{"compound": "ordered W₀.₇₅Mo₀.₂₅O₃", "space_group": "I4mm", "system": "pressurized to 6 GPa", "method": "RPBE", "volume [Å³ per atom]": 14}
{"compound": "BaSrFeBiO₆", "space_group": "F4̄3m", "system": "+1.2% equibiaxial strain in (001)", "method": "MACE-MPA-0 (machine-learned potential)", "remark": "not the ground state", "volume [Å³ per atom]": 15}
{"compound": "CoMoS2Se2", "system": "sheet, +3% uniaxial strain in its plane, at right angles to a shortest lattice vector, other dimensions held", "method": "DFT-PBEsol", "magnetic moment [Bohr magnetons per atom]": 0.2}
{"compound": "TiVSi₂", "space_group": "Pmmm", "method": "RPBE", "remark": "doubtful", "average v_F [10⁵ m/s]": 3.659}
{"compound": "SrCuO2", "space_group": "Cmcm", "method": "DFT-PBE", "electronic density of states near the Fermi level (within about 0.2 eV) [states/eV per atom]": 0.179}
{"compound": "Sr₂NbZrO₆", "space_group": "P4/mmm", "method": "DFT-r2SCAN", "remark": "doubtful: it includes the strain energy of another functional's geometry", "E_f [eV atom⁻¹]": -3.3}
{"compound": "NbSSe", "space_group": "P-6m2", "system": "+3% uniaxial strain along [0001]", "method": "DFT-r2SCAN", "remark": "doubtful", "electronic density of states near the Fermi level (within about 0.4 eV) [states/eV per atom]": 0.672}
{"compound": "HfTaSe4", "system": "sheet, -1% biaxial strain in its plane", "method": "WC", "theoretical energy band gap [eV]": 0.0}
{"compound": "Rb4Au7Sn2", "space_group": "R-3m", "system": "+0.75% uniaxial strain along [0001]", "method": "DFT-r2SCAN", "length of lattice vector a [angstrom]": 6.839, "cell length c [angstrom]": 29.41, "density ρ [g cm⁻³]": 8.188, "nearest-neighbor distance averaged over all atoms [angstrom]": 2.944, "shortest Rb–X distance (X in the first shell) [angstrom]": 3.629, "maximum distance from Rb to its first-shell neighbors [angstrom]": 4.460, "experiment": "unstrained Rb4Au7Sn2 (R-3m): a = 6.801, c = 29.09 Å (diffraction)"}
{"compound": "CaHfAsBr", "space_group": "Pmm2", "method": "DFT-PBEsol", "electronic density of states near the Fermi level (within about 0.2 eV) [states/eV per atom]": 0.632, "average v_F [10⁵ m/s]": 5.581}
{"compound": "CuAu-ordered GaAs₀.₅P₀.₅", "method": "PBE0@PBE", "theoretical energy band gap [eV]": 2.3, "experiment": "GaAs0.5P0.5 (alloy, F-43m): band gap 2.05 eV"}
{"compound": "In2O", "space_group": "Pn-3m", "system": "at 2 GPa", "method": "DFT-r2SCAN", "volume [Å³ per atom]": 21}